DFT results

| compound | symmetry | system | method | remark | result | lab value |
|---|---|---|---|---|---|---|
| zhangpeishanite (BaClF) | - | - | PBE+D3 | - | mean atomic volume 23.2 Å³ per atom | volume 23.25 Å³/atom (diffraction) |
| cubic KMnF₃ | - | - | BEEF-vdW | - | site-resolved spin magnetic moment of Mn 4.22 μ_B | ordered moment 5 μB (perovskite, for Mn) |
| NaInO2 | R-3m | on the r2SCAN structure | r2SCANh | - | theoretical minimum direct energy gap 3.55 eV | band gap 3.9 eV (powder) |
| cubic ZnS | - | - | BEEF-vdW | - | aggregate shear modulus 32.8 GPa; isotropic modulus of elasticity E 84.5 GPa; effective isotropic Poisson ratio 0.288; single-crystal elastic constant C11 93.1 GPa; single-crystal elastic constant C12 53.0 GPa; single-crystal elastic constant C13 53.0 GPa | shear modulus 31.5 GPa (sphalerite, 298 K), Young's modulus 74.5 GPa (Cleartran grade), Poisson's ratio 0.31 (sphalerite), C11 104 GPa (cubic, single crystal), C12 65.3 GPa (single crystal, 300 K) |
| β-K3AlF6 | I4/m | - | r2SCAN+D3 | - | formation energy -3.47 eV per atom | K3AlF6 (I41/a): formation enthalpy -3330 kJ/mol (298 K, thermochemical tables) |
| orthorhombic PdSe2 | Pbca | - | revPBE+D3 | without LO-TO splitting | highest Γ-point phonon frequency 213 cm⁻¹ | highest zone-centre phonon 271.5 cm⁻¹ (orthorhombic puckered pentagonal layered, 300 K, Raman) |
| antiferroelectric orthorhombic PbHfO₃ | - | - | revPBE+D3 | - | ε(0) 92.9 | static permittivity 390 (300 K, at 100 kHz) |
| CsErZnSe3 | Cmcm | - | HSE06+D3 | 4f levels left out | theoretical band gap Eg 2.97 eV | optical gap 2.56 eV (for the face normal to the 10.9 Å axis, at an unstated temperature, by optical absorption, on a single crystal) |
| A15 Mo₃Si | Pm-3n | - | SCAN | - | mean atomic volume 14.5 Å³ per atom | volume 14.64 Å³/atom (diffraction) |
| cotunnite-type CaH₂ | Pnma | - | revPBE | - | theoretical band gap Eg 3.10 eV | - |
| K3B6O10Cl | R3m | - | r2SCAN0 | - | a 10.021 Å; c lattice constant 8.831 Å | a = 10.062, c = 8.836 Å (293 K, diffraction) |
| InAlP₂ | I-42d | - | HSE06+D3 | - | formation energy -0.49 eV per atom | - |
| K2S | Fm-3m | - | revPBE+D3 | - | mean atomic volume 33.2 Å³ per atom | volume 33.65 Å³/atom (diffraction) |
| Cs₂ZnGe₃Se₈ | P2₁2₁2₁ | - | rev-vdW-DF2 | - | mean atomic volume 30.1 Å³ per atom | volume 30.14 Å³/atom (293 K, diffraction) |
| AgI | F-43m | structure from r2SCAN with the rVV10 vdW correction | r2SCAN+rVV10 with independent particles and HSE06's gap, at long wavelengths | - | optical index n 2.15; birefringence 0.000 | refractive index 2.22 (sphalerite, at 589 nm); AgI (iodyrite, P63mc): size of the birefringence 0.01 (single crystal, at 589 nm) |
| rutile ZnF₂ | P4₂/mnm | - | HSEsol | the highest polar mode's | TO phonon frequency at Γ 391 cm⁻¹ | - |